PET-MAD-S 1.6 (machine-learned potential) predicts that Ti3Si5C8 in P3m1, No. 156 (remark: without LO-TO splitting) has a highest zone-center phonon of 876 cm-1. r2SCAN meta-GGA gives Sr2Cr3As2O2 in I-4m2, No. 119 (-1% equibiaxial strain in (001)) (remark: without LO-TO splitting) a highest zone-center phonon of 506 cm-1. PET-MAD-S 1.6 (machine-learned potential) predicts that CsCa4P2As in P4/mmm (remark: without LO-TO splitting) has a highest zone-center phonon of 276 cm-1. PET-OMAD-S (machine-learned potential) gives Ga2PN in P4/mmm, No. 123 (-1.2% equibiaxial strain in (001)) (remark: without LO-TO splitting) a highest zone-center phonon of 385 cm-1. HSE06 hybrid DFT gives Cu2ZnSiS2Se2 in Fmm2, No. 42 (-3% equibiaxial strain in (001)) (remark: without LO-TO splitting) a highest zone-center phonon of 497 cm-1. GGA-PBEsol predicts that zinc sulfide in P3m1, No. 156 ([0001]–[1-100] shear strain: +1.8%) (remark: without LO-TO splitting) has a highest zone-center phonon of 339 cm-1. Experimentally, unstrained ZnS (F-43m) has a highest zone-centre phonon of 278 cm⁻¹ (at 16 K, by Raman scattering). SOGGA predicts that δ-AuSn in P6_3/mmc, No. 194 (ε = +1% along [11-20], all other strain components zero) (remark: without LO-TO splitting) has a highest zone-center phonon of 168 cm-1. HSE06 hybrid DFT predicts that CaAg2Sn in Fm-3m, No. 225 (remark: without LO-TO splitting) has a highest zone-center phonon of 194 cm-1. AM05 gives Na2HgSiS4 in I-42m, No. 121 (-4.5% uniaxial deformation along [110]) (remark: without LO-TO splitting) a highest zone-center phonon of 549 cm-1. GGA-PBEsol predicts that W2AlC in P6_3/mmc, No. 194 (-2.25% equibiaxial strain in (10-10)) (remark: without LO-TO splitting) has a highest zone-center phonon of 726 cm-1. r2SCAN meta-GGA gives Rb4Na2PAs in P-6m2, No. 187 (keeping the K4Na2PAs lattice) (remark: without LO-TO splitting) a highest zone-center phonon of 191 cm-1. MACE-MPA-0 (machine-learned potential) gives Ta8Co3C in P422 (remark: without LO-TO splitting) a highest zone-center phonon of 302 cm-1. r2SCAN meta-GGA predicts that Li7TaO6 in R3, No. 146 (+2.4% uniaxial deformation along [0001]) (remark: without LO-TO splitting) has a highest zone-center phonon of 750 cm-1. PET-MAD-S 1.6 (machine-learned potential) gives MgCd4Se3Te2 in R3m (remark: without LO-TO splitting) a highest zone-center phonon of 280 cm-1. r2SCAN meta-GGA predicts that Ga4CN2O in I-42m (remark: without LO-TO splitting) has a highest zone-center phonon of 781 cm-1. GGA-PBEsol predicts that WGa2 in Cmcm, No. 63 (remark: without LO-TO splitting) has a highest zone-center phonon of 278 cm-1.